First-principles data

With HSE06, we obtain for YPt2Cu [P4/mmm] (remark: without LO-TO splitting) a highest optical phonon frequency at Γ of 203 1/cm.
Calculations on Cu2SiS2Te [Imm2] (at 16 GPa) with LDA yield a V/N of 16.7 Å³ per atom.
With PBEsol, we obtain for Ni2Ga [I4/mcm] (under an applied pressure of 8 GPa) a lowest q = 0 optical phonon frequency ν_opt (minus sign if imaginary) of -29.50 1/cm.
With WC, we obtain for HfCuSi2 [P4/nmm] (+1.2% (001) biaxial strain) a theoretical band-gap energy of 0.00 eV.
With HSE06, we obtain for PbSi4C5 [I-4] a theoretical band-gap energy of 2.80 eV.
With PBEsol, we obtain for Ba2Au3Ga [Pmm2] (remark: without LO-TO splitting) a highest optical phonon frequency at Γ of 181 1/cm.
With MS-B86bl, we obtain for Si4C3Ge [Pmm2] (-1% (001) biaxial strain) a theoretical band-gap energy of 0.00 eV.
Calculations on CaSbO2Cl [P21/m] (-1% (001) biaxial strain) with PBEsol+D3(BJ) yield a theoretical band-gap energy of 3.10 eV.
Calculations on In2TiH6 [C2/m] with rVV10 yield a mean density of states in a window of roughly ±0.2 eV centred on E_F of 0.324 states/eV per atom.
With PET-MAD-S 1.6 (machine-learned potential), we obtain for MoNb2W3 [P4/mmm] a bulk modulus B of 178 GPa.
With PBEsol, we obtain for Au4Ga3 [I4/mmm] a V/N of 16.9 Å³ per atom.
With r2SCAN, we obtain for Cd5S4Te [I-4] a lowest q = 0 optical phonon frequency ν_opt (minus sign if imaginary) of 49.60 1/cm, an average lattice thermal conductivity at room temperature of 5.570 W/(m K), a phonon thermal conductivity κ_ph in the plane normal to c at room temperature of 5.877 W/(m K), a c-axis phonon thermal conductivity κ_ph at room temperature of 4.956 W/(m K) and an average κ_L at room temperature (isotopically pure) of 5.682 W/(m K).
Calculations on Bi2InO4F [C2/m] with LDA yield a directionally averaged hole effective mass (harmonic mean) of 1.087 mₑ.
With PET-OMat-S (machine-learned potential), we obtain for CuGaC4N4 [P-43m] (uniaxial ε_[111] = +1.5%, ε_⊥ = 0) a total energy per atom referenced to zero strain of 0.912 meV atom⁻¹ and a tension-positive uniaxial stress of 1.000 GPa.
Measurements on unstrained KTaO3 (Pm-3m) find a volume of 12.69 Å³/atom (298 K, diffraction). Calculations on cubic KTaO3 (under uniaxial strain of -2.4% in the [001] direction) with SevenNet-l3i5 (machine-learned potential) yield a V/N of 12.9 Å³ per atom.
Calculations on Ba2La2O2S3 [C2/m] with r2SCAN yield a unit cell dimension a of 13.85 angstrom, a b lattice parameter of 4.227 angstrom, a cell parameter along the c axis of 9.795 angstrom, a volumetric mass density of 4.804 g/cc, a ⟨d_NN⟩ of 2.518 angstrom and a conventional unit cell angle β of 124.8 degrees.